compound  space group  case  theory  remark  result  measured
ZrVRu2  P4/mmm, no. 123  -  r2SCAN meta-GGA  -  enthalpy of formation -0.41 eV/atom  -
BaSr2NiO4  C2/c, no. 15  -  LDA+U  doubtful: it includes the strain energy of another functional's geometry  mixing energy relative to Ba3NiO4 and Sr3NiO4 in the R-3c structure 19.61 meV/atom  -
Ga2InB2P5  Cm  -  GGA-PBEsol  -  mass density 4.188 g/cc; nearest-neighbor distance averaged over all atoms 2.129 Å; a-axis length 19.23 Å; lattice parameter b 3.592 Å; unit-cell parameter c 5.133 Å; angle between the a and c axes of the conventional cell 105.5 °  -
Rh2IrAl3  P4/mmm  -  r2SCAN meta-GGA  -  calculated energy band gap 0.00 eV  -
SiIn  Cm, no. 8  on the lattice of SiSn  DFT-LDA  doubtful  mean density of states in a window of roughly ±0.2 eV centred on E_F 0.398 states/eV per atom  -
zinc-blende BeS  F-43m  -2% uniaxial strain along [110]  r²SCAN+D3(BJ)  -  volume 14.1 Å^3/atom  -
Ti4NbS5Se5  P3m1  -  rVV10  -  elastic stiffness c33 47.96 GPa; elastic stiffness c44 12.89 GPa; Poisson's ratio ν_H in the Hill approximation 0.243  -
Mg4Te3O  P-43m, no. 215  -  r2SCAN meta-GGA  -  calculated E_g (direct) 0.887 eV  -
ZrPt2S2Te4  P3m1, no. 156  -  r2SCAN meta-GGA  -  mean density of states in a window of roughly ±0.2 eV centred on E_F 0.383 states/eV per atom  -
BaSiN2  I-42d  -  DFT-LDA  -  calculated energy band gap 2.14 eV  BaSiN2 (Cmce): band gap 4.1 eV (powder, diffuse reflectance)
CuHg2GaTeSe2S  P1, no. 1  -  GGA-PBEsol  -  VRH shear modulus G 19.84 GPa; E_VRH 53.43 GPa; highest phonon frequency at q = 0 for the cell used in the calculation 289.5 cm-1; mixing energy relative to CuHg2GaTe3S and CuHg2GaSe3S in the Cm structure 8.033 meV/atom; Poisson's ratio ν_H in the Hill approximation 0.347; longitudinal sound speed in the polycrystalline material 3.480 km s⁻¹  -
Sr2IrO3  Immm, no. 71  on the lattice of Ba2IrO3  r2SCAN meta-GGA  -  nearest-neighbor distance averaged over all atoms 2.220 Å; average Sr-site bond length (7 nearest neighbors) 2.776 Å  -